## MgZn2O3 [I4/mmm], +1.6% biaxial strain in the (001) plane
MS-B86bl results
computed electronic band gap: 1.5 eV
measured: MgZn2O3 (alloy, P63mc): band gap = 3.99 eV (film, optical transmission)

## K2NaAsBr2Cl4 [I4/mmm]
PBEsol results
computed electronic band gap: 2.8 eV

## ilmenite-type MgGeO3 [R-3]
mBEEF results
remark: doubtful: the differences between the cells may be largely numerical noise or rounding
computed electronic band gap: 4.9 eV
measured: MgGeO3 (Pbca): optical gap = 5.68 eV (polycrystal, 295 K, diffuse reflectance)

## WSi3C4 [Amm2]
rSCAN results
computed electronic band gap: 0.0 eV

## ordered In0.5Ga0.5P0.5As0.5 [Pmm2]
HSE06 results
computed electronic band gap: 1.1 eV

## InSH [P-6m2]
WC results
computed electronic band gap: 0.0 eV

## GaNiRuSi [Pmmm], fixed RuNiGaAl cell
HSE06 results
computed electronic band gap: 0.0 eV

## CdZn2O3 [P3m1]
r²SCAN results
computed electronic band gap: 0.4 eV

## WTiSi [P4/nmm], fixed TiVSi cell
HISS results
computed electronic band gap: 0.0 eV

## Bi3SbO2Te4 [Cm], fixed Bi3SbO2Se4 cell
HISS+SOC results
computed electronic band gap: 0.2 eV

## Ga2Se2Te [I4_1md]
HSE06 results
computed electronic band gap: 2.6 eV

## AlZnIr2 [Fm-3m]
HSE06 results
computed electronic band gap: 0.0 eV

## Ag2BaTe2 [P-3m1]
WC results
computed electronic band gap: 0.9 eV

## ordered Mg0.5Cd0.5O [I-42d]
TPSSh results
computed electronic band gap: 2.1 eV

## ScGeSe3 [Cmc2_1], +1% equibiaxial strain in (010), other strain components zero
r2SCAN+rVV10 results
computed electronic band gap: 0.0 eV

## CuC2N3 [Cmcm]
HSE06+D3(BJ) results
computed electronic band gap: 3.8 eV

## In2S3 [R-3c], +1% biaxial strain in the (10-10) plane
r²SCAN results
computed electronic band gap: 0.9 eV
measured: unstrained In2S3 (β, I41/amd): band gap = 2.1 eV (indirect)

## B3 ZnO, ε_biax = -0.8% in the (110) plane
HSE06 results
computed electronic band gap: 2.2 eV
measured: unstrained ZnO (zinc blende, F-43m): band gap = 3.27 eV

## Sn3S5Se [P31m], ε_biax = -0.75% in the (0001) plane
TASK results
computed electronic band gap: 2.1 eV

## IrZrCa [P4/nmm]
SOGGA11 results
computed electronic band gap: 0.0 eV

## Sn4MgS5 [R-3m]
HSE06 results
computed electronic band gap: 0.0 eV

## GaMnSi [I4/mmm], +2% equibiaxial strain in (001), other strain components zero
SG4 results
computed electronic band gap: 0.0 eV

## TeSe2 [R-3m], +1.5% uniaxial strain along [1-100]
r2SCANh results
remark: doubtful
computed electronic band gap: 0.4 eV

## InAgSe2 [R-3m]
HSE06 results
remark: doubtful
computed electronic band gap: 0.3 eV
measured: InAgSe2 (I-42d): band gap = 1.2 eV (powder, optical band gap)